Simulation summary

crystal & symmetry & system & functional & remark & highest Γ-point phonon frequency [cm⁻¹] & experimental value \\
\hline
LuInSe2 & R3m & +0.5% biaxial strain in the (0001) plane & HSE06 & without LO-TO splitting & 165 & - \\
tiemannite (HgSe) & - & under biaxial strain of +2% in the (110) plane & BEEF-vdW & without LO-TO splitting & 101 & unstrained HgSe (F-43m): highest zone-centre phonon = 133 cm⁻¹ (90 K, Raman scattering) \\
MgAl2O4 & Cmcm & +1% uniaxial strain along [001], other dimensions held & r2SCAN & without LO-TO splitting & 789 & unstrained MgAl2O4 (cubic spinel, Fd-3m): highest zone-centre phonon = 768 cm⁻¹ (single crystal, confocal Raman) \\
Al5 As5 Ga1 P1 & No. 156 & under biaxial strain of -1.2% in the (0001) plane & r2SCAN & without LO-TO splitting & 448 & - \\